{"formula": "D022 TaNi3", "sg": "I4/mmm, #139", "xc": "HISS", "remark": "without LO-TO splitting", "highest-frequency Γ mode without LO–TO splitting [cm-1]": 271}
{"formula": "rhombohedral Ge2S3", "sg": "R-3, #148", "case": "uniaxial [0001] strain of +2%, laterally clamped", "xc": "rVV10", "remark": "without LO-TO splitting", "highest-frequency Γ mode without LO–TO splitting [cm-1]": 273}
{"formula": "rhombohedral In5Al2P4As3", "sg": "R3m, #160", "case": "+2.4% (0001) biaxial strain", "xc": "HISS", "remark": "without LO-TO splitting", "highest-frequency Γ mode without LO–TO splitting [cm-1]": 448}
{"formula": "In2S", "sg": "Cmcm", "xc": "r2SCAN", "remark": "without LO-TO splitting", "highest-frequency Γ mode without LO–TO splitting [cm-1]": 161}
{"formula": "Sr2PbO4-type Cd2SnO4", "case": "under uniaxial strain of +1.5% in the [001] direction", "xc": "PBEsol", "remark": "without LO-TO splitting", "highest-frequency Γ mode without LO–TO splitting [cm-1]": 584}
{"formula": "LuCoIrGe2", "sg": "I-4m2", "xc": "r2SCAN", "remark": "without LO-TO splitting", "highest-frequency Γ mode without LO–TO splitting [cm-1]": 303}
{"formula": "As4S7", "sg": "P-1", "xc": "rVV10", "remark": "without LO-TO splitting", "highest-frequency Γ mode without LO–TO splitting [cm-1]": 434}
{"formula": "AuSeCl", "sg": "P-1", "xc": "LDA", "remark": "without LO-TO splitting", "highest-frequency Γ mode without LO–TO splitting [cm-1]": 327}
{"formula": "AsNO", "sg": "I212121", "xc": "PBEsol", "remark": "without LO-TO splitting", "highest-frequency Γ mode without LO–TO splitting [cm-1]": 938}
{"formula": "tetragonal Cu2ZnSnSe4", "sg": "I-42m, #121", "case": "+2% (110) biaxial strain", "measured": "unstrained Cu2ZnSnSe4 (I-4): highest zone-centre phonon = 236 cm⁻¹ (powder, Raman)", "xc": "GAM", "remark": "without LO-TO splitting", "highest-frequency Γ mode without LO–TO splitting [cm-1]": 200}
{"formula": "tetragonal RbAgMgCl4", "sg": "I4mm, #107", "xc": "r2SCAN", "remark": "without LO-TO splitting", "highest-frequency Γ mode without LO–TO splitting [cm-1]": 366}
{"formula": "orthorhombic Sc2Pd2CuAu", "sg": "Amm2, #38", "xc": "r2SCAN", "remark": "without LO-TO splitting", "highest-frequency Γ mode without LO–TO splitting [cm-1]": 249}